Simulation summary

Ti2AuZn3 in Fmmm / r2SCAN / states at Fermi level with spin-orbit coupling: 0.45 per eV per atom
β-AgVO3 in Cm / r2SCAN / distance to the next valence band: 0.08 eV
Cs2V2O6·H2O in Pbcm / r2SCAN / gap slope with pressure: -18.5 meV/GPa / theoretical gap slope with log volume: 0.42 eV / theoretical least direct gap slope with log volume: 0.44 eV / hydrostatic bulk modulus: 22.6 GPa
La4Rh3Zn in Pmm2 / r2SCAN / electrons per atom (filled shells, Zn 3d): 9.9 / band centre from the Fermi level (filled shells, Zn 3d): -7.44 eV
KHgAs in P63/mmc / r²SCAN+rVV10 / theoretical band gap: 0.00 eV; vs experiment: band gap 0.14 eV (single crystal, thermal activation fit of resistivity)
Sr2IrPdIn4 in Amm2 / r2SCAN / nearest neighbours (Ir–In): 2.77 Å / nearest neighbours (Pd–In): 2.80 Å / nearest neighbours (Sr–Ir): 3.05 Å / nearest neighbours (Sr–Pd): 3.05 Å
CoRh4ZnGa2 in P4/mmm / r2SCAN / volume: 13.3 Å³/atom
RbAgPuCl5 in C2/c / r²SCAN+U / nearest neighbours (Ag–Cl): 2.57 Å / nearest neighbours (Pu–Cl): 2.72 Å / nearest neighbours (Rb–Cl): 3.29 Å
CrAsO4 in Cmmm / r²SCAN+U / mean Bader charge (Cr): 1.94 e / mean Bader charge (As): 2.89 e / mean Bader charge (O): -1.21 e
Ba4MgZn in P4/mmm / r2SCAN / absorption of a small sphere in water (400 to 700 nm): 38 μm²/μm³ / absorption of a small sphere in water (700 to 1350 nm): 7.9 μm²/μm³
TaMnPt2 in P4/mmm / r2SCAN / nearest neighbours (Pt–Pt): 2.75 Å / nearest neighbours (Ta–Mn): 2.75 Å
MoFe2Pt9 in P4/mmm / r2SCAN / net moment: 0.06 μB/atom
Zr2MnPd9 in P4/mmm / r2SCAN / volume: 15.7 Å³/atom
Y4Sc5 in Fmmm / r2SCAN / net moment: 0.00 μB/atom
La4PtSe2S in P2/m / r²SCAN+rVV10 / reflectance (450 nm): 21 % / reflectance (550 nm): 14 % / reflectance (633 nm): 34 % / reflectance (650 nm): 37 %
Y4TiIr5 in P4/mmm / r2SCAN / shear modulus: 58.8 GPa / Young's modulus: 156 GPa / Poisson ratio: 0.33 / density: 12 g/cm³ / hydrostatic bulk modulus: 152 GPa / universal anisotropy index: 0.05